Simulation summary

formula	space group	system	method	remark	result	lab value
trigonal MgZn2S2Se(11-20) surface	P3m1	7.9 Å film	PBEsol	doubtful: it includes the strain energy of another functional's geometry	surface energy per unit area 0.43 J m⁻²	-
cubic MgTiAgTl(110) surface	F-43m	12.0 Å film	r2SCAN	-	Fermi-level density of states 0.727 states/eV per atom	-
hexagonal W3Pd3SiGe2	P-6	-	LDA	-	formation energy per atom -0.07 eV per atom	-
3R-MoS2	-	2D slab, 2 layers	HSE06@PBE	doubtful	ionization energy 5.53 eV	MoS2 (2H monolayer, P63/mmc): ionisation energy = 6.02 eV (monolayer, UPS)